Calculations on the (100) surface of La4Bi2S9 (Pnma) (ending in half a plane of S over S, La, BiS, Bi, S, S, S, S, La, La, La, S, S, S, S, La, La, La, S, S, S, S, Bi, BiS, La, S, 2 S and S, from the bulk band edges) with HSE06 yield an electron affinity of 4.39 eV.
With HSE06, we obtain for SmFe₃(BO₃)₄(112̄3) (R32) (top layer a half layer of O, then a half layer of Fe, B, 2 O, a half layer of O, O, a half layer of B, Fe, 2 O, 2 O, B (out of BO) and 2 Fe, from the bulk band edges) (remark: 4f levels left out) an electron affinity of 4.15 eV.
Calculations on 15R-ZnS(011̄2) (R3m) (top layer a half layer of S, then Zn, S and Zn, from the bulk band edges) with HSE06 yield an electron affinity of 3.52 eV. In experiments on ZnS (phase not stated), the electron affinity is 3.9 eV (300 K).
With HSE06, we obtain for the (110) surface of Cu2TeS3 (Cc) (ending in S over Te and CuS, from the bulk band edges) an electron affinity of 4.13 eV.
With r²SCAN, we obtain for the (100) surface of MgNb₂S₄ (magnesium niobium sulfide) (Pnnm) (top layer 2 S, then MgNb₂, from the bulk band edges) an electron affinity of 4.17 eV.
Calculations on the (010) surface of Sr₂AgIrO₆ (strontium silver iridium oxide) (P1̄) (top layer O, then O and O, from the bulk band edges) with HSE06 yield an electron affinity of 4.67 eV.
Calculations on Y₂(CN₂)₃(112̄0) (R3̄c) (top layer CN₂ (out of CN₄), then 2 N (out of CN₄) and 2 C, from the bulk band edges) with r²SCAN yield an electron affinity of 2.87 eV.
Calculations on the (100) surface of BaCu3InS4 (Ama2) (ending in half a plane of Ba over S, from the bulk band edges) with HSE06 yield an electron affinity of 1.85 eV.
Calculations on the (110) surface of InSe (indium selenide) (Pnnm) (top layer Se, then Se and In, from the bulk band edges) with HSE06 yield an electron affinity of 4.55 eV. In the lab, InSe (layered, R3m) shows an electron affinity of 4.45 eV (few layers).
Calculations on the (110) surface of Rb₂MnTe₂ (rubidium manganese telluride) (Ibam) (top layer Rb, then Te, from the bulk band edges) with r²SCAN+rVV10 yield an electron affinity of 0.49 eV.
Calculations on the (011) surface of B (Pnnm) (ending in B over B, B and B, from the bulk band edges) with HSE06 yield an electron affinity of 3.17 eV.
Calculations on the (10-1) surface of Ca2Nb2O7 (P21) (ending in O over O and Ca, from the bulk band edges) with HSE06 yield an electron affinity of 3.11 eV.
Calculations on the (010) surface of TlCuHfS3 (Cmcm) (ending in Tl over 2 S, from the bulk band edges) with r²SCAN yield an electron affinity of 3.02 eV.
Calculations on the (11-23) surface of YAB (YAl3(BO3)4) (R32) (ending in 2 O (out of 3 O) over B, Al (out of Al2BO), half a plane of O, half a plane of O, Al, half a plane of B, O (out of YO), half a plane of O and 3 O, from the bulk band edges) with HSE06 yield an electron affinity of 1.24 eV.
Calculations on the (0001) surface of Cu₃Ta₇O₁₉ (copper tantalum oxide) (P6₃/m) (top layer a half layer of O, then O, from the bulk band edges) with r²SCAN yield an electron affinity of 6.36 eV.
With r²SCAN+rVV10, we obtain for the (111) surface of BaSr5Te6 (C2/m) (ending in Sr2Te2 over BaSrTe2, from the bulk band edges) an electron affinity of 2.67 eV.
Calculations on the (010) surface of ZrCl₄ (zirconium chloride) (P2/c) (top layer 2 Cl, then Zr, from the bulk band edges) with HSE06 yield an electron affinity of 4.21 eV.
With r²SCAN, we obtain for the (011̄2) surface of Ba₄PtO₆ (barium platinum oxide) (R3̄c) (top layer a half layer of Ba, then O, from the bulk band edges) (remark: The ionisation energy lies outside the usual range, so it may be wrong) an electron affinity of -0.76 eV.
Calculations on the (110) surface of Sr2YTaO6 (I4/m) (ending in O over 2 Sr, from the bulk band edges) with HSE06 yield an electron affinity of 0.04 eV.
With r²SCAN+rVV10, we obtain for SbAsSe₃(012) (P2₁/m) (top layer Se, then Se and Sb, from the bulk band edges) an electron affinity of 4.87 eV.
With HSE06, we obtain for ErZnAsO(101) (P4/nmm) (top layer Er, then ZnO, from the bulk band edges) (remark: 4f levels left out) an electron affinity of 1.60 eV.
With r²SCAN, we obtain for CsNO₃-II(101̄0) (top layer O, then O and O, from the bulk band edges) an electron affinity of 2.22 eV.
With r²SCAN, we obtain for the (112̄0) surface of Sc₆WO₁₂ (scandium tungsten oxide) (R3̄) (top layer Sc, then O, O, Sc and O, from the bulk band edges) an electron affinity of 1.67 eV.
Calculations on ordered AgIn₀.₅Ga₀.₅TeSe(110) (C2) (top layer Se, then In, from the bulk band edges) with r²SCAN+rVV10 yield an electron affinity of 4.86 eV.